Computed values

orthorhombic BaCa2Al (space group Cmcm, No. 63), lattice parameters set to BaCa2Sn values by SCAN → average DOS within approximately ±0.2 eV of the Fermi level 1.016 states/eV per atom
CsNaBi3 (space group Fmmm) by GGA-PBEsol → formation energy -0.2 eV atom⁻¹
monoclinic Ti4NbMo3Fe4 (space group P2/m, No. 10) by r²SCAN → average DOS within approximately ±0.4 eV of the Fermi level 0.964 states/eV per atom
rhombohedral W4C3 (space group R-3m, No. 166), lattice parameters set to V4C3 values by HSE → average DOS within approximately ±0.2 eV of the Fermi level 0.317 states/eV per atom
monoclinic Sr3WO6 (space group C2/m, No. 12) by GGA-PBEsol → me* 0.93 m₀
tetragonal Al8P2As4BiSb (space group I-42m, No. 121) by GGA-PBEsol → formation energy -0.3 eV atom⁻¹
cubic Cd3SbBr3 (space group Pm-3m, No. 221), biaxially strained by -2.4% in the (111) plane by r²SCAN → lattice parameter a 5.802 Å, theoretical density 5.950 g/cm3, average nearest-neighbor distance ⟨dNN⟩ 2.901 Å, shortest Cd nearest-neighbour distance 2.901 Å, longest Cd–neighbour distance in the first coordination sphere 2.901 Å, relative change in the (111) interplanar spacing 2.591 %
tetragonal Zr4NiGa (space group P4/mcc, No. 124), at 6 gigapascals by SevenNet-l3i5 (machine-learned potential) → cell volume per atom 19 Å³/atom
triclinic Cu2ZnCdGa2S6 (space group P1, No. 1), biaxially strained by -1.2% in the (001) plane by r2SCAN+D3(BJ) → directional harmonic mean hole mass ⟨1/mh*⟩⁻¹ 0.511 m₀, energy relative to the unstrained structure 2.817 meV atom⁻¹, average in-plane stress (tensile positive) -1.951 GPa
orthorhombic BaPdF5 (space group Immm, No. 71) by r²SCAN → cell volume per atom 19 Å³/atom
anatase TiO2, ε_[100] = -0.5%, uniaxial by LAK → optical transition energy (median) 5.979 eV, energy relative to the unstrained structure 0.293 meV atom⁻¹, stress along the uniaxial loading direction (positive for tension) -1.526 GPa
cubic NiP2 by r²SCAN → cell volume per atom 13 Å³/atom [measured: NiP2 (C2/c): volume 14.50 Å³/atom (diffraction)]
Ni6BBi2 (space group Fm-3m) by PET-OMat-S (machine-learned potential) → isotropic aggregate VP 3.542 km s⁻¹, isotropic aggregate VS 0.668 km s⁻¹, Debye temperature from elastic wave velocities 95.98 K
D022 TaAl3 by HSEsol → average DOS within approximately ±0.2 eV of the Fermi level 0.084 states/eV per atom
CoB2SnO6 (space group R-3) by PET-OMat-S (machine-learned potential) → G_Hill 72.74 GPa, Hill Young's modulus EH 186.4 GPa, elastic modulus C11 312.9 GPa, elastic modulus C12 108.5 GPa, elastic modulus C13 77.88 GPa, elastic modulus C33 180.1 GPa
monoclinic CoNi5 (space group C2/m, No. 12) by r2SCAN-L (remark: doubtful: it includes the strain energy of another functional's geometry) → formation energy 0.0 eV atom⁻¹
trigonal Ge4Sn2STe5 (space group P3m1, No. 156) by MACE-MPA-0 (machine-learned potential) → softest optical mode frequency at q = 0 (negative if unstable) 22.37 cm^-1
trigonal InBi4Se7 (space group P-3m1, No. 164), biaxially strained by -1% in the (0001) plane by r2SCAN+D3(BJ) → cell volume per atom 28 Å³/atom
monoclinic SnSi4O9 (space group C2, No. 5) by HSE → calculated energy gap 4.5 eV
monoclinic Nb2W2CN2 (space group C2, No. 5), Imm2 ordering by GGA-PBEsol → calculated energy gap 0.0 eV
hexagonal GdPdGe (space group P-62m, No. 189) by r²SCAN → formation energy -0.9 eV atom⁻¹
ilmenite-type LiNbO3 (space group R-3), +3.6% shear strain between [1-100] and [0001] by SevenNet-0 (machine-learned potential) → energy relative to the unstrained structure 0.848 meV atom⁻¹, τ 0.613 GPa
tetragonal In2AlSb3 (space group I4/mmm, No. 139) by BLYP → average DOS within approximately ±0.2 eV of the Fermi level 0.613 states/eV per atom
cubic Be6CdHgSe8 (space group F-43m, No. 216) by HSE → formation energy -0.7 eV atom⁻¹